formula; space group; system; theory; remark; result; experimental value
CsZnAs; C2/m, #12; -; r2SCAN; -; formation energy -0.56 eV atom⁻¹; -
FeCoSi; P6̄2m, #189; -; PBEsol; -; "shear sound speed (polycrystalline) 3.456 km/s; Debye characteristic temperature from elastic data 516.4 K"; -
MnBiS₂Cl; Pnma, #62; -; LDA; not the ground state; maximum site-projected spin moment 4.420 Bohr magnetons; -
Fe₅GaGe₂; I4/mmm, #139; Ge_Ga⁰ defect, 32 atoms per supercell; r2SCAN; -; "electronic DOS in a window of about ±0.4 eV centered on the Fermi energy 0.774 states/eV per atom; spin polarization P close to the Fermi level -50.31 %; M_tot per cell 41.3 Bohr magnetons; maximum site-projected spin moment 2.671 Bohr magnetons"; -
SrHF; P4/nmm, #129; Cl_F defect, 1 out of 8; B3LYP; -; "calculated largest energy gap near the Fermi level 4.472 eV; calculated occupied-unoccupied gap 4.472 eV"; -
ZnBiInS₄; Imma, #74; Va_In⁰ defect, 28-atom cell, μ_i = μ_i(pure element); MS-B86bl; doubtful: it includes the strain energy of another functional's geometry; E_f 3.86 eV; -
Ti₈C₃N₂; C2/m, #12; Nb_Ti defect (next to 3 C and 1 N), 1 out of 16; PBEsol; -; substitution energy 0.42 eV; -
MoCoNi₂Si₅ (010); Imm2, #44; film 5.7 angstroms in thickness; r2SCAN; -; "average nearest-neighbor distance ⟨d_NN⟩ 2.305 Å; film thickness measured between the outermost atomic centers 3.953 Å; separation of the closest pair of atoms 2.252 Å"; -
Cs₄TlCl₅; I4, #79; Tlᵢ⁰ defect, 40 atoms per supercell; CAM-B3LYP; -; "calculated occupied-unoccupied gap 3.689 eV; M_tot per cell 1 Bohr magnetons; maximum site-projected spin moment 0.145 Bohr magnetons"; -
Li₂TlAsI₆; -; (112̄0) surface slab, thickness: approx. 11 Å, indexing: ordered cell, substitution: Cl for outermost I; HSE12; doubtful: a label or description may not fit the structure that was computed; ionization potential (IP) 6.70 eV; -
Ni3Fe2Pt; P1; -; r2SCAN; -; cell volume per atom 11.9 Å³/atom; -
MnCo₃; I4/mmm, #139; -; HSEsol; -; total magnetic moment per atom 2.31 Bohr magnetons per atom; Co0.75Mn0.25 (alloy, Fm-3m): saturation moment per atom = 0.5 μB (magnetisation)
AgZn₂GaO₄; I4̄2m, #121; Co_Ag defect, 1 out of 4; HSE06; doubtful: it includes the strain energy of another functional's geometry; substitution energy -1.33 eV; -
MnCoPd2Ni6; C2; -; MACE-MPA-0 (machine-learned potential); -; "G_Hill 79.28 GPa; E_Hill 206.7 GPa; highest Γ-point phonon frequency of the simulation cell 258.2 1/cm; E_mix (ref. CoPdNi₃ and MnPdNi₃, both Imm2) 1.634 meV atom⁻¹; ν (Hill average) 0.303; longitudinal sound speed in the polycrystalline material 5.512 km/s"; -
Hg5S2Te3; I-4m2; -; r2SCAN; -; cell volume per atom 31.5 Å³/atom; -
Mo₃S₃Se₂Te; P3m1, #156; Sb_Te defect, 1 out of 4; vdW-DF2; -; substitution energy 0.72 eV; -
Pd₂Au₂Al; I4/mmm, #139; Zn_Al defect, 1 out of 5; r2SCAN; -; substitution energy 0.82 eV; -
spinel ZnCr₂Se₄; -; -; LDA; -; formation energy -0.44 eV atom⁻¹; -
CaWO₄; C2/c, #15; vanadium replacing W, 1 out of 4; PBEsol; -; "M_tot per cell 1 Bohr magnetons; maximum site-projected spin moment 0.142 Bohr magnetons"; -
TaW₂Mo; Fm3̄m, #225; -; r2SCAN+SOC; -; "electronic DOS in a window of about ±0.2 eV centered on the Fermi energy 0.377 states/eV per atom; average Fermi velocity 7.804 10⁵ m/s"; -
Ba₂Au₅Ge₃; P4̄m2, #115; Va_Au⁰ defect (site 4 of 4), 30 atoms per supercell; r2SCAN; -; electronic DOS in a window of about ±0.4 eV centered on the Fermi energy 0.331 states/eV per atom; -
MgZn3SeTe3; Pmm2; -; GW (G0W0 from r2SCAN); -; calculated band gap 2.61 eV; -
CaBe2N2; I4/mcm; -; HSE06; -; "lattice parameter a 5.524 Å; lattice constant c 6.856 Å; ρ 2.734 g/cc; average nearest-neighbor distance ⟨d_NN⟩ 1.813 Å; separation of the closest pair of atoms 1.598 Å"; a = 5.561, c = 6.88 Å (diffraction)
CaHgO₂; R3̄m, #166; -; LDA; -; calculated E_g (direct) 2.813 eV; -